How well do first-principles methods describe hexagonal Laves phase Be2Fe?

Lattice constant a
- calculated, DFT (PBEsol): 4.134 Å
- expt.: 4.212 Å (C14 (MgZn2 type), X-ray diffraction)
- expt.: 4.21 Å (hP12)
- expt.: 4.22 Å (C14)

Volume
- calculated, DFT (PBE): 8.54 Å³/atom
- calculated, PET-OMat-S (machine-learned potential): 8.528 Å³/atom
- calculated, r2SCAN meta-GGA: 8.62 Å³/atom
- calculated, DFT (PBEsol): 8.294 Å³/atom
- expt.: 8.84 Å³/atom (diffraction)

Net moment
- calculated, DFT (PBE): 0.6 μB/atom
- calculated, SCAN: 0.697 μB/atom
- calculated, r2SCAN meta-GGA: 0.707 μB/atom
- calculated, DFT (PBEsol): 0.571 μB/atom
- calculated, PW91: 0.572 μB/atom
- expt.: 0.6467 μB (saturation moment per atom, 5 K, magnetization)
- expt.: 0.65 μB (saturation moment per atom, magnetization)
- expt.: 0.647 μB/atom (at 5 K, by magnetisation measurements)

Density
- calculated, r2SCAN meta-GGA: 4.74 g/cm³
- calculated, DFT (PBE): 4.79 g/cm³
- calculated, DFT (PBEsol): 4.926 g/cm³
- expt.: 4.632 g/cm³ (X-ray density)

Band gap
- calculated, SCAN: 0.00 eV
- calculated, DFT (PBEsol): 0.00 eV
- calculated, PW91: 0.00 eV
- calculated, r2SCAN meta-GGA: 0.00 eV
- calculated, DFT (PBE): 0.00 eV
- expt.: 0 eV (a metal, no gap)

Lattice constant c
- calculated, DFT (PBEsol): 6.725 Å
- expt.: 6.83 Å (MgZn2 type (C14))